DFT results

At the PBEsol level, SnTeO4 in Pnma shows a volume of 18 Å^3/atom.
According to LDA, TiPbSr₂O₆ in #99 (remark: doubtful: it relaxed to a cell whose proportions differ from the given one's by over 8%) has an electron band mass of 0.32 m₀.
At the PBE level, GeSnO₄ in #14 (+1.6% equibiaxial strain in (001)) (remark: without LO-TO splitting) shows a highest Γ-point phonon frequency of 717 1/cm.
At the PBEsol level, a sheet of ReMoTe₄ (+2.4% uniaxial strain along the shortest lattice vector, other dimensions fixed) shows a density of states within about 0.2 eV of the Fermi energy of 0.383 states/eV per atom, an E(ε) − E(0) of 5.687 meV/atom and a uniaxial stress (tension positive) of 2.265 N/m.
According to PBEsol, ZnMgO₂ in #115 has a K_0 of 133 GPa.
At the CHGNet 0.3.0 (machine-learned potential) level, Mo2Co2Ni in I4/mmm (+2.25% biaxial strain in the (110) plane, other dimensions held) shows an E(ε) − E(0) of 18.95 meV/atom and a mean in-plane normal stress in the tension-positive convention of 10.17 GPa.
According to LDA, Hf3Fe6Sn2C in P-3m1 (remark: doubtful: it includes the strain energy of another functional's geometry) has a formation energy from the elements of 0.0 eV per atom.
At the PBE level, alpha-NaS (-3% strain applied along the [1-100] axis) shows a volume of 23 Å^3/atom. Measurements on unstrained NaS (R-3m) find a volume of 26.23 Å³/atom (diffraction).
According to rev-vdW-DF2, Cd2Bi2Te5 in P-3m1 (+0.75% uniaxial strain along [1-100]) has a strain averaged over the two transverse directions of -0.270 %.
At the PBE level, CaF2 in Fm-3m (-1.5% uniaxial strain along [110]) (remark: without LO-TO splitting) shows a highest Γ-point phonon frequency of 309 1/cm. As measured, unstrained CaF2 (fluorite, Fm-3m) has a highest zone-centre phonon of 320 cm⁻¹ (Raman spectroscopy).
According to PBE, W₆C₅ in #12 has an avg. NN distance at the W site (5 neighbors) of 2.199 Å.
At the PBEsol level, a sheet of Bi₃SbTe₆ shows an ionization energy of 5.3 eV.